Computed values

Crystal; Symmetry; System; experiment; Theory; Theoretical VBM–CBM gap [eV]
Hf2Se6Zr; Cm, monoclinic; -; -; GW (G0W0 from r2SCAN); 1.22
GaNi2Zr2; Cmmm, orthorhombic; -; -; DFT-PBEsol; 0.00
Mg2YIn5O2; I4/mmm; -; -; DFT-r2SCAN; 0.00
Mg2RuZn; Imm2, orthorhombic; -; -; PBEsol+DMFT; 0.00
P2ScTi2Zr; I4mm, tetragonal; -; -; r2SCAN+rVV10; 0.00
NbS3TeV; P3m1, trigonal; -; -; SCAN+rVV10; 0.00
AgCuFr2S4Ti; C222, orthorhombic; +1% uniaxial strain parallel to [010]; -; SCAN+rVV10; 1.75
CuS2Sc; P-421m, tetragonal; -; CuS2Sc (P3m1): band gap = 1.8 eV (optical absorption); DFT-HSE06; 1.80
F3O3Rb3W; R3, rhombohedral; -; -; DFT-HSE06; 6.22
Au2Nb; I4/mmm, tetragonal; -; -; vdW-DF3-opt1; 0.00
β-cristobalite SiO2; I-42d; +2% uniaxial strain along [110]; unstrained SiO2 (amorphous, fused silica): band gap = 9.0 eV (298 K); DFT (LDA); 5.65
TaNbRu; Fmmm; -; -; HSE12s+SOC; 0.00
CHf2N2Zr; P3m1, trigonal; +3% uniaxial strain parallel to [11-20]; -; HSE12s; 0.00
Y2RuCo3; R-3m; -; -; DFT-HSE06; 0.00
SrPtMg2Si; I4mm; -; -; optB88-vdW; 0.00
SSe7Sn3Ti; P3m1, trigonal; -; -; LDA (VWN); 0.00
AlSc2Zr; P4/mmm, tetragonal; -; -; WC; 0.00
HgMg2Te5Zn2; R3m, rhombohedral; -; -; DFT-r2SCAN; 1.06
GaN2Y; P2/m, monoclinic; in the unit cell of ScGaN2; -; r2SCAN0; 3.10
Cl6Rb2S; Fm-3m, cubic; +1% uniaxial strain parallel to [111]; -; DFT-PBEsol; 2.11
BaIn2P2; R-3m, rhombohedral; -; -; DFT-HSE06; 0.62
Mg3RuTi2; P4/mmm, tetragonal; in the unit cell of Mg3Sc2Ru; -; DFT-r2SCAN; 0.00
TaCr2; Fd-3m; -; -; DFT-HSE06; 0.00
GaInTe; P3m1, trigonal; +2% strain along the [0001] axis, no transverse cell relaxation; -; r2SCAN+SOC; 0.00